| Formula | Symmetry | System | Method | Remark | Calculated energy band gap [eV] | experiment |
|---|---|---|---|---|---|---|
| Co3TaLi4O8 | No. 166 | uniaxial [0001] strain of -3% | RPBE | doubtful: so small a gap may close between the k-points | 0.04 | - |
| TaOTe | Cmmm | - | HSE06 | - | 0.00 | - |
| Mo2W2S7Se | No. 6 | biaxially strained by -2.4% in the (001) plane | HSE06@PBE | - | 1.50 | - |
| SnGeSi2O8 | Pm | - | HSE06@PBE | - | 4.20 | - |
| AlIn3P2N2 | No. 46 | - | HSE06 | doubtful: the step to a band edge, which was taken from another method's bands, may not hold here | 0.00 | - |
| HgCu2SiTe4 | No. 5 | - | PBE0 | - | 1.68 | - |
| B20 manganese monogermanide | - | biaxially strained by -1.5% in the (001) plane | PBEsol | - | 0.00 | unstrained MnGe (P213): band gap 0 eV (a metal, no gap) |
| CuCo | No. 187 | biaxially strained by +1.6% in the (10-10) plane, cell otherwise fixed | WC | - | 0.00 | - |